First-principles data

r2SCAN0 run on MgSnTa2O8 (space group Amm2, No. 38) finished: computed band gap = 4.7 eV
LAK run on Mg2SnGeO6 (space group R3, No. 146) finished: computed band gap = 4.4 eV
r2SCAN+rVV10 run on MoSn2S6 (space group C2/m), -2% uniaxial strain along [100] finished: computed band gap = 0.0 eV
PBEsol run on Hf3Ti3N4O6 (space group Cm, No. 8) finished: computed band gap = 1.9 eV
PBEsol run on GaLu3O6 (space group R3) (remark: doubtful) finished: computed band gap = 4.1 eV
HSE06@PBE run on Ga2AlN3 (space group P3m1, No. 156), at 12 GPa finished: computed band gap = 3.9 eV; vs experiment: Ga2AlN3 (alloy, P63mc): band gap = 4.09 eV (film, photoluminescence peak)
HSE06@PBE run on CaMgRb2F6 (space group Fm-3m, No. 225), -0.5% uniaxial strain along [001] finished: computed band gap = 8.9 eV
LDA run on In2SeS, freestanding sheet, +1% uniaxial strain in its plane, at right angles to a shortest lattice vector finished: computed band gap = 1.6 eV
r²SCAN run on NbWMo2Te8 (space group P-6m2, No. 187) finished: computed band gap = 0.0 eV
PBEsol run on Mn2IrCoGe2 (space group P-6m2), +1% biaxial strain in the (0001) plane finished: computed band gap = 0.0 eV
HSE06 run on zirconium titanate (space group I-4m2, No. 119) finished: computed band gap = 3.7 eV; vs experiment: ZrTiO4 (alloy, Pbcn): band gap = 3.65 eV (diffuse reflectance at room temperature)
HSE06@PBE run on CdBiS2Cl (space group Pnma, No. 62), -3% biaxial strain in the (100) plane, other dimensions held finished: computed band gap = 3.1 eV
HSE06 run on AgCuO (space group Cmme, No. 67), +2% uniaxial strain along [001], other dimensions held (remark: doubtful: the step to a band edge, which was taken from another method's bands, may not hold here) finished: computed band gap = 1.5 eV
HSE06@PBE run on Zn2SeTe (space group Pm, No. 6), -2.25% biaxial strain in the (001) plane, other dimensions held finished: computed band gap = 2.0 eV; vs experiment: unstrained ZnSe0.5Te0.5 (alloy, F-43m): band gap = 2.3 eV
LAK run on hafnium(IV) silicate (space group P-4m2, No. 115) finished: computed band gap = 3.2 eV; vs experiment: HfSiO4 (amorphous): band gap = 6.0 eV
HSE06@PBE run on A-type yttrium sesquioxide (space group P-3m1, No. 164), +1% biaxial strain in the (0001) plane, other dimensions held finished: computed band gap = 5.8 eV; vs experiment: unstrained Y2O3 (cubic, Ia-3): band gap = 5.6 eV